{"formula": "CaCu2ZrS4", "sg": "Pc", "xc": "DFT-PBEsol", "lattice constant a [Å]": 6.265, "lattice constant b [Å]": 6.767, "lattice constant c [Å]": 6.500, "density [g/cm³]": 4.691, "mean distance to the nearest neighbour [Å]": 2.349, "β of the conventional cell [°]": 96.57}
{"formula": "Pb2ZrSnO6", "sg": "R3m", "xc": "DFT-PBE", "lattice constant a [Å]": 5.888, "lattice constant c [Å]": 14.67, "density [g/cm³]": 8.144, "mean distance to the nearest neighbour [Å]": 2.141}
{"formula": "PbGeCl₄", "sg": "No. 166", "xc": "DFT-PBE", "lattice constant a [Å]": 4.871, "lattice constant c [Å]": 23.41, "density [g/cm³]": 4.366, "mean distance to the nearest neighbour [Å]": 2.886}
{"formula": "Ti₃MoSi₃Ge", "sg": "No. 25", "case": "+1.6% biaxial strain in the (100) plane", "xc": "DFT-r2SCAN", "lattice constant a [Å]": 3.484, "lattice constant b [Å]": 4.532, "lattice constant c [Å]": 7.618, "density [g/cm³]": 5.472, "mean distance to the nearest neighbour [Å]": 2.567, "shortest distance from Mo to its first shell of neighbours [Å]": 2.578}
{"formula": "rhombohedral GeTe", "experiment": "a = 4.19, c = 10.6 Å (rhombohedrally distorted NaCl type), density = 6.17 g/cm³ (single crystal, 298 K)", "xc": "rev-vdW-DF2", "lattice constant a [Å]": 4.211, "lattice constant c [Å]": 10.80, "density [g/cm³]": 6.013, "mean distance to the nearest neighbour [Å]": 2.846}
{"formula": "4H-SiC", "sg": "P63mc", "case": "at 8 GPa", "experiment": "SiC (4-layer polytype, P63mc) at ambient pressure: density = 3.2 g/cm³ (ceramic, sintered, mixed 4H/6H, powder with 1.69 wt% O); SiC (4H, P63mc) at ambient pressure: a = 3.073, c = 10.053 Å (300 K, X-ray diffraction)", "xc": "DFT-PBEsol", "lattice constant a [Å]": 3.045, "lattice constant c [Å]": 9.967, "density [g/cm³]": 3.327, "mean distance to the nearest neighbour [Å]": 1.865, "shortest distance from Si to its first shell of neighbours [Å]": 1.863, "longest distance from Si to its first shell of neighbours [Å]": 1.874}
{"formula": "LiBi", "sg": "P4/mmm", "experiment": "a = 3.368, c = 4.256 Å (CuAu (L1_0) type, room-temperature modification, 2-atom tetragonal cell), density = 7.43 g/cm³ (tetragonal, X-ray)", "xc": "DFT-PBE", "lattice constant a [Å]": 3.352, "lattice constant c [Å]": 4.298, "density [g/cm³]": 7.426, "mean distance to the nearest neighbour [Å]": 3.199}
{"formula": "delafossite LaCuO₂", "case": "-1.5% biaxial strain in the (0001) plane", "experiment": "unstrained LaCuO2 (delafossite, R-3m): a = 3.833, c = 17.092 Å", "xc": "DFT-PBE", "lattice constant a [Å]": 3.808, "lattice constant c [Å]": 17.23, "density [g/cm³]": 5.400, "mean distance to the nearest neighbour [Å]": 1.972, "shortest distance from O to its first shell of neighbours [Å]": 1.816, "longest distance from O to its first shell of neighbours [Å]": 1.816}
{"formula": "Hg2ZnTe3", "sg": "C2", "case": "+2% biaxial strain in the (100) plane", "xc": "DFT-PBEsol", "lattice constant a [Å]": 7.322, "lattice constant b [Å]": 4.663, "lattice constant c [Å]": 10.24, "density [g/cm³]": 8.082, "mean distance to the nearest neighbour [Å]": 2.682, "shortest distance from Te to its first shell of neighbours [Å]": 2.644}
{"formula": "simple cubic Sn", "case": "at 1 GPa", "experiment": "Sn (white, tetragonal, I41/amd) at ambient pressure: density = 7.31 g/cm³ (298 K)", "xc": "DFT-PBE", "lattice constant a [Å]": 3.068, "density [g/cm³]": 6.826, "mean distance to the nearest neighbour [Å]": 3.068, "mean distance from the Sn site to its 6 nearest neighbours [Å]": 3.068}
{"formula": "WMoSe₂Te₂", "sg": "No. 44", "case": "+2% uniaxial strain along [001]", "xc": "PBE+D3(BJ)", "lattice constant a [Å]": 3.379, "lattice constant b [Å]": 26.65, "lattice constant c [Å]": 5.960, "density [g/cm³]": 8.578, "mean distance to the nearest neighbour [Å]": 2.599, "shortest distance from W to its first shell of neighbours [Å]": 2.544}
{"formula": "Cs₂LaTa₂O₈", "sg": "No. 123", "xc": "DFT-PBE", "lattice constant a [Å]": 3.916, "lattice constant c [Å]": 15.40, "density [g/cm³]": 6.289, "mean distance to the nearest neighbour [Å]": 2.314}
{"formula": "Mo₃ReS₈", "sg": "No. 25", "case": "-0.5% uniaxial strain along [001]", "xc": "PBE+D3(BJ)", "lattice constant a [Å]": 3.138, "lattice constant b [Å]": 12.05, "lattice constant c [Å]": 5.425, "density [g/cm³]": 5.913, "mean distance to the nearest neighbour [Å]": 2.391, "shortest distance from Mo to its first shell of neighbours [Å]": 2.396}
{"formula": "BaSrHgAs₂", "sg": "No. 156", "case": "+4.5% uniaxial strain along [1-100]", "xc": "DFT-PBEsol", "lattice constant a [Å]": 4.743, "lattice constant c [Å]": 7.975, "density [g/cm³]": 6.348, "mean distance to the nearest neighbour [Å]": 3.004, "shortest distance from Sr to its first shell of neighbours [Å]": 3.049, "longest distance from Sr to its first shell of neighbours [Å]": 3.793}
{"formula": "SrRuO₃", "sg": "No. 12", "case": "-2% biaxial strain in the (100) plane", "experiment": "unstrained SrRuO3 (orthorhombic perovskite, Pnma): density = 6518 kg/m³, or 6.518 g/cm³", "xc": "DFT-PBE", "lattice constant a [Å]": 9.820, "lattice constant b [Å]": 5.499, "lattice constant c [Å]": 7.751, "density [g/cm³]": 6.025, "mean distance to the nearest neighbour [Å]": 2.131, "shortest distance from Ru to its first shell of neighbours [Å]": 1.940}
{"formula": "MoVS4", "sg": "P-6m2", "xc": "PBE+D3(BJ)", "lattice constant a [Å]": 3.146, "lattice constant c [Å]": 11.81, "density [g/cm³]": 4.513, "mean distance to the nearest neighbour [Å]": 2.372, "shortest distance from Mo to its first shell of neighbours [Å]": 2.397, "longest distance from Mo to its first shell of neighbours [Å]": 2.397}
{"formula": "NbW2MoSe8", "sg": "Pmm2", "xc": "rev-vdW-DF2", "lattice constant a [Å]": 3.342, "lattice constant b [Å]": 12.93, "lattice constant c [Å]": 5.788, "density [g/cm³]": 7.892, "mean distance to the nearest neighbour [Å]": 2.550, "shortest distance from Se to its first shell of neighbours [Å]": 2.541}
{"formula": "ZrWO₅", "sg": "No. 6", "case": "+1% biaxial strain in the (001) plane", "xc": "DFT-r2SCAN", "lattice constant a [Å]": 3.922, "lattice constant b [Å]": 3.832, "lattice constant c [Å]": 6.535, "density [g/cm³]": 6.055, "mean distance to the nearest neighbour [Å]": 1.900, "shortest distance from W to its first shell of neighbours [Å]": 1.791}
{"formula": "PtNi₃GeSi₃", "sg": "No. 6", "case": "+2% biaxial strain in the (001) plane", "xc": "DFT-PBEsol", "lattice constant a [Å]": 5.373, "lattice constant b [Å]": 3.491, "lattice constant c [Å]": 5.630, "density [g/cm³]": 8.302, "mean distance to the nearest neighbour [Å]": 2.331, "shortest distance from Ni to its first shell of neighbours [Å]": 2.253}
{"formula": "Hf₂ZrTi₂N₅", "sg": "No. 44", "case": "+2% biaxial strain in the (001) plane", "xc": "DFT-PBEsol", "lattice constant a [Å]": 3.172, "lattice constant b [Å]": 4.504, "lattice constant c [Å]": 15.36, "density [g/cm³]": 9.294, "mean distance to the nearest neighbour [Å]": 2.181, "shortest distance from Hf to its first shell of neighbours [Å]": 2.190}
{"formula": "Co4N", "sg": "Pm-3m", "case": "no spin", "experiment": "Co4N (Pm-3m): a = 3.738 Å", "xc": "DFT-PBEsol", "lattice constant a [Å]": 3.630, "density [g/cm³]": 8.667, "mean distance to the nearest neighbour [Å]": 1.966}
{"formula": "MnCoNi₆", "sg": "No. 25", "xc": "DFT-PBEsol", "lattice constant a [Å]": 4.009, "lattice constant b [Å]": 4.935, "lattice constant c [Å]": 4.288, "density [g/cm³]": 9.122, "mean distance to the nearest neighbour [Å]": 2.439, "shortest distance from Ni to its first shell of neighbours [Å]": 2.414}
{"formula": "ScFe5", "sg": "P6/mmm", "case": "at 6 GPa", "xc": "DFT-PBE", "lattice constant a [Å]": 4.759, "lattice constant c [Å]": 3.909, "density [g/cm³]": 7.022, "mean distance to the nearest neighbour [Å]": 2.444, "shortest distance from Fe to its first shell of neighbours [Å]": 2.379, "longest distance from Fe to its first shell of neighbours [Å]": 2.389}
{"formula": "GeSi7", "sg": "Amm2", "case": "at 1.5 GPa", "xc": "DFT-PBEsol", "lattice constant a [Å]": 3.841, "lattice constant b [Å]": 7.682, "lattice constant c [Å]": 10.86, "density [g/cm³]": 2.790, "mean distance to the nearest neighbour [Å]": 2.345}